Formula	Symmetry	lab value	Theory	Mean atomic volume [Å3/atom]
Ra₃Pd₂	P6₃/mmc, hexagonal	-	r2SCAN	43.9
Ni₆PtGa	Fm3̄m, cubic	-	r2SCAN	11.5
Fe5Zn	P4/mmm	-	r2SCAN	12.0
Ta2O5	C2/m	Ta2O5 (Pmmm): volume = 12.73 Å³/atom (diffraction)	r2SCAN+rVV10	18.0